Simulation summary

compound & space group & system & method & remark & result & measured \\
\hline
argyrodite-type Ag₈SiS₆ & Pna2₁ & - & r2SCAN+D4 & it relaxed far from the starting structure & volume 19.4 Å^3/atom & volume = 19.59 Å³/atom (diffraction) \\
fluorite CdF2 & Fm-3m & - & vdW-DF3-opt2 & - & shear modulus (isotropic average) 30.5 GPa; isotropic Young's modulus 83.5 GPa; polycrystalline Poisson's ratio ν 0.368; elastic tensor component C11 178 GPa; elastic tensor component C12 69.0 GPa; elastic tensor component C13 69.0 GPa & shear modulus = 33 GPa, Poisson's ratio = 0.36 (fluorite, 295 K, Hill average of single-crystal constants, ultrasonic pulse), C11 = 184 GPa (fluorite, single crystal, 295 K), C12 = 67 GPa (cubic) \\
D022 TiAl3 & I4/mmm & - & AM05 & - & lattice constant a 3.815 Å; lattice constant c 8.546 Å & a = 3.854, c = 8.584 Å (DO22, powder diffraction) \\
spherocobaltite (cobalt carbonate) & - & - & HSEsol & - & elastic tensor component C33 169 GPa; elastic tensor component C44 58.7 GPa; elastic tensor component C66 83.1 GPa & - \\
η-TiNi₃ & P6₃/mmc & - & r2SCAN+rVV10 & - & B_0 221 GPa & - \\
monoclinic AuTeI & P2₁/c & - & revPBE+D3 & - & lattice constant a 6.764 Å; b 7.348 Å; lattice constant c 7.483 Å; unit-cell angle β 104.90 deg & a = 7.313, b = 7.624, c = 7.255 Å (crystal structure determination, on the paper's own axes) \\
Heusler Pd₂ZrIn & - & - & HSE06 & - & lattice constant a 6.576 Å & a = 6.569 Å (polycrystal, 295 K, powder X-ray diffraction) \\
Li2ZrF6 & P-31m & - & r2SCAN0 & - & lattice constant a 4.919 Å; lattice constant c 4.617 Å & a = 4.98, c = 4.66 Å \\
tetragonal silver indium selenide & - & - & HSE06 & - & calculated lowest direct bandgap 0.96 eV & band gap = 1.2 eV (chalcopyrite, direct) \\
Ba2SmInTe5 & Cmc21 & - & revTPSS & - & volume 36.6 Å^3/atom & volume = 35.76 Å³/atom (153 K, diffraction) \\
spodumene (LiAlSi₂O₆) & - & - & PBE0 & - & calculated energy gap 8.30 eV & - \\
orthorhombic Ba₅In₄Te₄S₇ & Imm2 & on the r2SCAN+rVV10 structure & G0W0@r2SCAN & - & calculated lowest direct bandgap 2.58 eV & band gap = 2.13 eV (optical absorption edge) \\
cubic La₃Te₄ & I4̄3d & - & r2SCANh & - & calculated energy gap 0.00 eV & - \\
orthorhombic CoB (cobalt monoboride) & Pnma & - & r2SCANh & - & calculated energy gap 0.10 eV & band gap = 0 eV (a metal, no gap) \\
skutterudite cobalt triphosphide & - & - & MACE-MPA-0 (a learned potential that was trained on PBE), at its own relaxed structure and not DFT's & - & formation energy -0.49 eV per atom & formation enthalpy = -204.7 kJ/mol (298 K, relative to white phosphorus) \\
cesium silver bismuth bromide double perovskite & - & - & PBE0 & - & highest zone-centre mode frequency (LO/TO splitting included) 173 cm⁻¹ & - \\
Cu2Sb-type dimanganese antimonide & - & - & PBE & - & formation energy 0.06 eV per atom & formation enthalpy = -7.8 kcal/mol (298 K) \\
AuCl3 & P21/c & - & PBEsol & - & lattice constant a 6.509 Å; b 11.134 Å; lattice constant c 6.780 Å; unit-cell angle β 115.97 deg & a = 6.57, b = 11.04, c = 6.44 Å (X-ray cell quoted from Acta Cryst. 11, on the paper's own axes) \\
BiMn2O5 & Pbam & - & r2SCANh & in its own antiferromagnetic order & net spin moment 0.00 μ_B/atom & - \\
monoclinic KYbSiS₄ & P2₁ & - & optB88-vdW & - & formation energy -1.36 eV per atom & - \\
monoclinic NbS₂Cl₂ & C2/m & - & vdW-DF3-opt2 & - & lattice constant a 6.226 Å; b 11.101 Å; lattice constant c 6.597 Å; unit-cell angle β 110.76 deg & a = 6.278, b = 11.091, c = 6.693 Å (crystal structure determination, on the paper's own axes) \\
orthorhombic CsGeB₃O₇ & Pna2₁ & on the r2SCAN structure & an optimally tuned hybrid with spin-orbit coupling & - & calculated energy gap 8.69 eV & band gap = 5.76 eV \\
FeSi-type PtAl & - & - & RPBE & - & formation energy -1.03 eV per atom & formation enthalpy = -199.9 kJ/mol (quoted from the de Boer and Pretorius compilations) \\
Mg7Si4O14(OH)2 & C2 & - & PBE0 & - & calculated energy gap 7.18 eV & - \\
cubic Pd (palladium) & Fm3̄m & - & PBE0 & - & volume 15.0 Å^3/atom & volume = 14.75 Å³/atom (diffraction) \\
α-samarium & - & - & MS2 & - & volume 32.0 Å^3/atom & volume = 33.12 Å³/atom (diffraction) \\
monoclinic BaIn₂O₄ & P2₁/c & on the r2SCAN structure & B3LYP & - & calculated energy gap 3.03 eV & band gap = 2.8 eV (monoclinic, powder, diffuse reflectance) \\
tetragonal Mn₃O₄ (manganese(II,III) oxide) & I4₁/amd & - & PBE+D3 & D3 may have made this false & highest zone-centre mode frequency (LO/TO splitting included) 618 cm⁻¹ & - \\
YbB6 & Pm-3m & - & r2SCAN+rVV10 & - & cohesive energy E_coh 6.21 eV per atom & - \\
bismuthinite (Bi2S3) & Pnma & - & PBEsol & the highest polar mode's & frequency of the q = 0 transverse optical mode 289 cm⁻¹ & - \\
rhombohedral NaInSe₂ & R3̄m & - & r2SCAN+rVV10 & - & formation energy -1.01 eV per atom & - \\
filled skutterudite LaFe₄Sb₁₂ & - & - & PBE+D3 & - & shear modulus (isotropic average) 62.2 GPa; isotropic Young's modulus 154 GPa; polycrystalline Poisson's ratio ν 0.237; elastic tensor component C11 215 GPa; elastic tensor component C12 38.9 GPa; elastic tensor component C13 38.9 GPa & shear modulus = 57 GPa (skutterudite, 298 K, 99% dense), Young's modulus = 141 GPa (skutterudite, 298 K, 99% dense), Poisson's ratio = 0.23 (skutterudite, 298 K, 99% dense) \\